When La5YO9 (P3m1) is calculated with evGW0@r2SCAN, the theoretical smallest direct gap is 5.765 eV.

We ran HSE on Ba3Ti2O7 (Fmm2) and found that its theoretical smallest direct gap is 3.788 eV.

When InGa2AlAs4 (P-42m) is calculated with HSE, the theoretical smallest direct gap is 1.292 eV.

We ran HSEsol on BeZn2Ge3As6 (C2) (remark: doubtful) and found that its theoretical smallest direct gap is 0.575 eV.

We ran GW (G₀W₀@PBEsol) on YSc2InN4 (I4/mmm) (+1% uniaxial deformation along [110]) and found that its theoretical smallest direct gap is 1.657 eV.

We ran GW (G₀W₀@PBE) on sodium tribromide (P-1) and found that its theoretical smallest direct gap is 4.213 eV.

We ran GGA-PBEsol on BaPdO3 (P63mc) (+2.4% uniaxial strain along [11-20], other dimensions held) and found that its theoretical smallest direct gap is 1.724 eV.

When LiAgGa2Se3Te (P1) (at the lattice parameters of LiAgAl2Se3Te) is calculated with HSE, the theoretical smallest direct gap is 2.202 eV.

We ran sX-LDA on ordered Sr0.75Ca0.25S (Cmmm) and found that its theoretical smallest direct gap is 2.931 eV.

We ran HSE on Cu4Hg2SiGeS8 (Pm) (-0.5% uniaxial strain along [100]) and found that its theoretical smallest direct gap is 1.473 eV, its energy relative to the unstrained cell is 0.180 meV/atom and its uniaxial stress, positive in tension is -0.585 GPa.

When SrCa4CdS6 (C2/m) is calculated with r²SCAN, the theoretical smallest direct gap is 3.190 eV.

We ran HSE on SrRuZnH6 (R3m) and found that its theoretical smallest direct gap is 3.567 eV.

When Sc2GaAlN4 (P4/mmm) is calculated with HSE, the theoretical smallest direct gap is 1.944 eV.

When Ca2CdIBr5 (Cm) (+2.4% uniaxial deformation along [010]) is calculated with HSE06+D3(BJ), the theoretical smallest direct gap is 3.984 eV, the energy relative to the unstrained cell is 2.021 meV/atom and the uniaxial stress, positive in tension is 0.845 GPa.

We ran HSE on Ca6Se3O2 (C2/m) (-1% (001) biaxial strain) and found that its theoretical smallest direct gap is 1.005 eV.

We ran HSEsol on Rb2TeBr4I2 (C2/m) (at the lattice parameters of K2TeBr4I2) and found that its theoretical smallest direct gap is 2.517 eV.

When SrHfO3 (C2/m) is calculated with r²SCAN, the theoretical smallest direct gap is 4.318 eV. In the lab, SrHfO3 (Pnma) shows a band gap of 6.1 eV (film, spectroscopic ellipsometry).

We ran HISS on magnesium selenate (I-4) and found that its theoretical smallest direct gap is 7.552 eV.

We ran B3PW91 on SnSbO2I (I4mm) and found that its theoretical smallest direct gap is 2.884 eV.

When Ba2Cd2O2SeTe (P3m1) is calculated with r²SCAN, the theoretical smallest direct gap is 1.325 eV.

When LaAuSO2 (P21) (-3.6% biaxial strain in (001), no Poisson relaxation) is calculated with evGW0@r2SCAN, the theoretical smallest direct gap is 3.288 eV.

We ran DSH on CaZn3Se4 (Pm) and found that its theoretical smallest direct gap is 2.999 eV.

We ran DD-PBE0 on Al5PSb4 (I-4) (-1.2% biaxial strain in the (001) plane) and found that its theoretical smallest direct gap is 1.859 eV.

When Sn2Pt2S7Te (Cm) (strained +5.4% in shear between [001] and [010]) is calculated with HSE, the theoretical smallest direct gap is 1.403 eV, the energy relative to the unstrained cell is 4.913 meV/atom and the shear stress is 1.256 GPa.